Computed values

According to PBE, HfSnO4 (P-4m2, no. 115) has a volume per atom of 12 A^3/atom. According to rev-vdW-DF2, N2OI (R-3m, no. 166) has a volume per atom of 16 A^3/atom. According to PW91, Mg2Bi (Fm-3m, no. 225) has a volume per atom of 30 A^3/atom. According to PBE, Ca2SbTaO6 (I4/m) (at 6 GPa) has a volume per atom of 13 A^3/atom. According to MACE-MPA-0 (machine-learned potential), TaGe2 (Pnma, no. 62) has a volume per atom of 17 A^3/atom. As measured, TaGe2 (P6222) has a volume of 15.79 Å³/atom (diffraction). At the PBEsol level, GeSi3C3Sn (Cm, no. 8) (+1.5% equibiaxial strain in (001)) shows a volume per atom of 14 A^3/atom. At the r²SCAN level, TiWRuAl2 (I4mm) (+1% uniaxial strain along [100]) shows a volume per atom of 15 A^3/atom. At the PET-MAD-S 1.6 (machine-learned potential) level, TiNbN2 (C2/m, no. 12) (under uniaxial strain of +0.75% in the [010] direction) shows a volume per atom of 10 A^3/atom. At the PET-MAD-S 1.6 (machine-learned potential) level, AlCu (P-6m2, no. 187) shows a volume per atom of 13 A^3/atom. Experimentally, AlCu (C2/m) has a volume of 14.03 Å³/atom (diffraction). According to LDA, rocksalt ScN (under uniaxial strain of -1.2% in the [110] direction) has a volume per atom of 11 A^3/atom. Measurements on unstrained ScN (Fm-3m) find a volume of 10.94 Å³/atom (diffraction). According to PET-MAD-S 1.6 (machine-learned potential), 4H-SiC (P63mc) (started as P63mc (form 2)) has a volume per atom of 10 A^3/atom. As measured, SiC (R3m) has a volume of 10.33 Å³/atom (diffraction). At the r²SCAN level, CuCo2S4 (Fd-3m, no. 227) (10 GPa) shows a volume per atom of 14 A^3/atom. Measurements on CuCo2S4 (Fd-3m) at ambient pressure find a volume of 15.14 Å³/atom (diffraction). At the MACE-MPA-0 (machine-learned potential) level, ZrTi3O8 (P2, no. 3) (5 GPa) shows a volume per atom of 11 A^3/atom. According to PET-OMat-S (machine-learned potential), BeFeNi2 (P4/mmm, no. 123) has a volume per atom of 10 A^3/atom. At the Stillinger-Weber (force field) level, CdZnSSe (P3m1, no. 156) (-1.5% equibiaxial strain in (11-20)) shows a volume per atom of 23 A^3/atom. At the r²SCAN level, δ-VN shows a volume per atom of 9 A^3/atom. As measured, VN (Fm-3m) has a volume of 8.79 Å³/atom (diffraction).